[PET-OMat-S (machine-learned potential)] ordered NaMnP0.25As0.75 [No. 99]: volume = 18 Å³/atom
[DFT (PBEsol)] double hexagonal close-packed La, P63/mmc symmetry prior to optimization: elastic constant C33 = 62.96 GPa, elastic constant C44 = 15.92 GPa, energy relative to the hcp structure = -36.64 meV/atom, Poisson's ratio (Hill average) = 0.208, longitudinal speed of sound in a polycrystal = 2.790 km/s, transverse speed of sound in a polycrystal = 1.694 km/s [measured: Poisson's ratio = 0.28 (polycrystal, 295 K), longitudinal speed of sound = 2770 m/s (hexagonal, 293 K), transverse speed of sound = 1540 m/s (α)]
[DFT (LDA)] 3R-CuInO2, +1.6% biaxial strain parallel to (11-20): calculated band gap = 0.2 eV
[HSE06@PBE] ordered W0.25Mo0.75S2 [No. 187], +1% biaxial strain parallel to (0001): calculated band gap = 1.2 eV
[MACE-MPA-0 (machine-learned potential)] Sr2HfTaO6 [No. 12]: volume = 14 Å³/atom
[DFT (PBEsol)] BaMnPAs [No. 139]: volume = 22 Å³/atom
[B3LYP] tetragonal ZrO2: calculated smallest direct gap = 6.066 eV [measured: ZrO2 (tetragonal, P42/nmc): smallest direct gap = 5.87 eV (film, nanostructure, 5 nm layers in Al2O3 nanolaminate, Al2O3 absorption subtracted, optical transmission and reflection)]
[DFT (PBEsol)] ordered Sc0.5In0.5N [No. 166]: static dielectric constant = 43
[DFT (PBE)] fcc Co: magnetic moment = 1.7 μB/atom [measured: saturation moment per atom = 1.751 μB (fcc, extrapolated from measurements above the hcp-fcc transformation)]
[DFT (PBE)] B1 HfN: volume = 12 Å³/atom [measured: volume = 11.53 Å³/atom (diffraction)]
[DFT (PBE)] Pb3C2Ge [No. 156], +1.5% axial strain in the [0001] direction: density of states within about 0.2 eV of the Fermi level = 0.244 states/eV per atom, energy relative to the unstrained cell = 1.482 meV/atom, uniaxial stress, positive in tension = 0.999 GPa
[DFT (r2SCAN)] MgPbN2 [R-3m]: calculated band gap = 0.6 eV
[DFT (PBE)] In2GaPSb2 [No. 44]: bulk modulus = 44 GPa
[DFT (LDA)] SiS2 [No. 154]: elastic constant C33 = 128.8 GPa, elastic constant C44 = 29.27 GPa, Poisson's ratio (Hill average) = 0.296, longitudinal speed of sound in a polycrystal = 5.128 km/s, transverse speed of sound in a polycrystal = 2.760 km/s, elastic Debye temperature = 336.9 K
[HSE03] moissanite-6H (SiC): calculated band gap = 2.7 eV [measured: band gap = 2.86 eV (6H, 300 K)]
[DFT (r2SCAN)] ZrNbW2N4 [Pmm2]: calculated band gap = 0.0 eV
[hybrid DFT (HSE06)] MnI2 [P-3m1] (remark: not the ground state): magnetic moment = 1.7 μB/atom
[PBE+U] Sr4MnWO8 [No. 65]: magnetic moment = 0.0 μB/atom
[PET-MAD-S 1.6 (machine-learned potential)] HfZr2TaSi4 [No. 47], P = 4.5 GPa: volume = 17 Å³/atom
[DFT (PBE)] ordered WTaGe0.5Si3.5 [No. 6]: volume = 14 Å³/atom
[DFT (LDA)] SnCdSTe [No. 160], using the SnGeSTe cell parameters (remark: doubtful): density of states within about 0.2 eV of the Fermi level = 0.131 states/eV per atom
[optB88-vdW] rock-salt ZrC [Fm-3m]: volume = 13 Å³/atom [measured: volume = 12.98 Å³/atom (298 K, diffraction)]
[DFT (PBE)] BaCuZrO4 [I4mm]: volume = 14 Å³/atom
[DFT (PBEsol)] B2 NiMn [Pm-3m], at 16 GPa: calculated band gap = 0.0 eV [measured: NiMn (L1_0, P4/mmm) at ambient pressure: band gap = 0 eV (a metal, no gap)]